Computed values

rhombohedral Li₂CuAlAs₂ (R3m), 10 GPa by DFT-PBE => atomic volume 15.2 Å³ per atom
orthorhombic Ni₃Fe (Pmmn) by PET-OMat-S (machine-learned potential) => atomic volume 11.0 Å³ per atom; vs observed: Ni3Fe (Pm-3m): volume 11.14 Å³/atom (diffraction)
In2AsSb (P3m1), at 3 GPa by AM05 => atomic volume 29.9 Å³ per atom
rhombohedral Sb (R-3m), +2.4% uniaxial strain along [0001] by SCAN => atomic volume 30.5 Å³ per atom; vs observed: unstrained Sb (R-3m): volume 30.20 Å³/atom (diffraction)
cubic ordered Cd₀.₇₅Mg₀.₂₅Se (P4̄3m) by DFT-PBEsol => atomic volume 27.5 Å³ per atom
orthorhombic PdNiGe₂ (Pmc2₁), [010] axis strained uniaxially by -1.5% by SevenNet-l3i5 (machine-learned potential) => atomic volume 15.0 Å³ per atom
trigonal Ge₂As₂Te₅ (P3̄m1), [112̄0] axis strained uniaxially by +1% by rev-vdW-DF2 => atomic volume 27.7 Å³ per atom
CoFe (R-3m) by MEAM (force field) => atomic volume 11.6 Å³ per atom; vs observed: CoFe (Pm-3m): volume 11.66 Å³/atom (diffraction)
Tl-2201 (Tl₂Ba₂CuO₆) (I4/mmm), [110] axis strained uniaxially by +3% by PET-MAD-S 1.6 (machine-learned potential) => atomic volume 16.2 Å³ per atom; vs observed: unstrained Tl2Ba2CuO6 (Cmce): volume 15.87 Å³/atom (diffraction)
trigonal GeTiO₄ (P312), +0.5% isotropic strain within the (0001) plane by DFT-r2SCAN => atomic volume 21.3 Å³ per atom
tetragonal ordered InP₀.₅As₀.₂₅Sb₀.₂₅ (P4̄m2), -1.5% isotropic strain within the (001) plane by PBE+D3(BJ) => atomic volume 28.4 Å³ per atom
tetragonal ordered Si₀.₅Sn₀.₅O₂ (P4̄m2) by WC => atomic volume 10.5 Å³ per atom
hexagonal CoAgAl₆ (P6̄m2) by EAM (force field) => atomic volume 17.8 Å³ per atom
rhombohedral Ta₃W₂C₅ (R3̄m) by DFT-r2SCAN => atomic volume 10.9 Å³ per atom
tetragonal Sr₂BiTaO₆ (P4/mmm), 12 GPa by DFT-PBE => atomic volume 14.4 Å³ per atom
cubic Mg₂GeO₄ (Fd3̄m) by vdW-DF-C09 => atomic volume 10.3 Å³ per atom; vs observed: volume 10.01 Å³/atom (diffraction)